Computed values

GW (G0W0 from PBEsol) gives AlBN₂ (P4̄m2, No. 115) (-1.2% biaxial strain in the (001) plane) a theoretical minimum vertical band gap of 4.659 eV.

vdW-DF predicts that Pd2PSb2Br (P21) has a DOS within ~0.4 eV of EF of 0.375 states/eV per atom.

hybrid DFT (HSE06) gives ordered Cu₂Cd₀.₅Zn₀.₅SnS₄ (P4̄2m, No. 111) (-0.5% biaxial strain in the (001) plane) a theoretical minimum vertical band gap of 1.157 eV.

When unstrained Re3B (Cmcm) is measured, the volume is 12.21 Å³/atom (diffraction). DFT-PBE predicts that Re₃B (Cmcm, No. 63) (+3% uniaxial strain along [010]) has an average volume per atom of 12.7 A^3/atom.

DFT-PBEsol predicts that Fe₃CoNi₈ (Pmmm, No. 47) (-2.4% biaxial strain in the (001) plane) has a DOS within ~0.4 eV of EF of 0.836 states/eV per atom, a spin polarisation of the electronic states near the Fermi level of -54.16 %, a maximum spin magnetic moment on a single atom of 2.807 Bohr magnetons, an energy relative to the unstrained structure of 12.47 meV per atom and an average in-plane stress (tensile positive) of -8.158 GPa.

Measurements on unstrained Si3N4 (P31c) find an optical gap of 5.6 eV (powder, diffuse reflectance edge). GFN1-xTB (tight binding) predicts that alpha-Si3N4 (P31c) (-1.5% uniaxial strain along [0001]) has a theoretical minimum vertical band gap of 4.710 eV.

DFT (LDA) gives ordered KSn₀.₅Ge₀.₅O₂ (C2, No. 5) a hole effective mass (harmonic mean over directions) of 2.781 m_e.

DFT-PBE predicts that KBa4Sb3O (I4/mcm) has a ΔHf of -1.34 eV/atom.

DFT (r2SCAN) gives ZnCd₂WN₄ (Pc, No. 7) (-1.5% biaxial strain in the (001) plane) an average volume per atom of 14.1 A^3/atom.

DFT (r2SCAN) predicts that Ta₆C₅ (C2/m, No. 12) has a density of 14.39 g cm⁻³, a mean nearest-neighbour (NN) spacing of 2.156 Å, a lattice constant a of 5.452 Å, a unit cell dimension b of 9.455 Å, a unit cell dimension c of 5.447 Å and a ∠(a, c) of the conventional cell of 109.7 degrees.

DFT-PBEsol predicts that ordered Ga₀.₈Al₀.₂P₀.₈As₀.₂ (Imm2, No. 44) (-1.6% biaxial strain in the (001) plane) has a lattice constant a of 3.819 Å, a unit cell dimension b of 3.820 Å, a unit cell dimension c of 27.80 Å, a density of 4.133 g cm⁻³, a mean nearest-neighbour (NN) spacing of 2.355 Å and a shortest bond length from Al to its first coordination sphere of 2.357 Å.

SevenNet-l3i5+D3(BJ) (machine-learned potential) predicts that ordered In₀.₅Ga₀.₅Se₀.₇₅Te₀.₂₅ (P3m1, No. 156) has an average volume per atom of 28.5 A^3/atom.

DFT (r2SCAN) gives Na₁₄Co₂O₉ (P3̄, No. 147) a magnetic moment per atom of 0.24 μB per atom.

PBE+D3(BJ) predicts that ordered WS₁.₅Se₀.₅ (P3m1, No. 156) has a lattice constant a of 3.184 Å, a unit cell dimension c of 24.59 Å, a density of 8.349 g cm⁻³ and a mean nearest-neighbour (NN) spacing of 2.430 Å.

PET-MAD-S 1.6 (machine-learned potential) gives In2NP (Pmc21) an elastic-constant Debye temperature TD of 323.7 K.

DFT-PBE gives ordered PbZr₀.₅Ti₀.₅O₃ (P4mm, No. 99) a hole effective mass (harmonic mean over directions) of 0.572 m_e.

DFT-PBE predicts that NaBiTi₂O₆ (I4̄2m, No. 121) has a ΔHf of -2.33 eV/atom.

DFT (r2SCAN) predicts that Ti₂Ta₂Ru₅Al (Amm2, No. 38) has a lattice constant a of 3.103 Å, a unit cell dimension b of 4.369 Å, a unit cell dimension c of 21.81 Å, a density of 11.12 g cm⁻³, a mean nearest-neighbour (NN) spacing of 2.642 Å and a shortest bond length from Ru to its first coordination sphere of 2.613 Å.

DFT-PBE gives Ba4HfO6 (R-3c) a density of 6.612 g cm⁻³, a mean nearest-neighbour (NN) spacing of 2.375 Å, a lattice constant a of 10.50 Å, a unit cell dimension c of 13.00 Å and a first-shell ⟨d⟩ at the Ba site of 2.844 Å.

DFT-PBEsol predicts that HfSiC2 (P63mc) (remark: doubtful) has a mean electronic dielectric constant ε∞ of 12.78 and an orientationally averaged refractive index in the long-wavelength limit of 3.574.

DFT (LDA) gives 3R-TaS₂ (R3m, No. 160) (started as R3m (form 1)) (remark: doubtful: it includes the strain energy of another functional's geometry) an E − E_2H of 5.21 meV per atom.

PW91 predicts that Hf2SnSiO8 (Cmm2) has a theoretical minimum vertical band gap of 2.755 eV.

PBE+U gives HfVO₄ (Cmmm, No. 65) a maximum spin magnetic moment on a single atom of 1.030 Bohr magnetons.

As measured, AlBiO3 (R3c) has a density of 8.201 g/cm³ (perovskite, from unit-cell volume) and a = 5.375, c = 13.393 Å (trigonal). DFT-PBEsol gives rhombohedral perovskite AlBiO₃ a density of 8.573 g cm⁻³, a mean nearest-neighbour (NN) spacing of 1.974 Å, a lattice constant a of 5.363 Å, a unit cell dimension c of 13.25 Å and a mean distance between the aluminum site and the 6 closest atoms of 1.923 Å.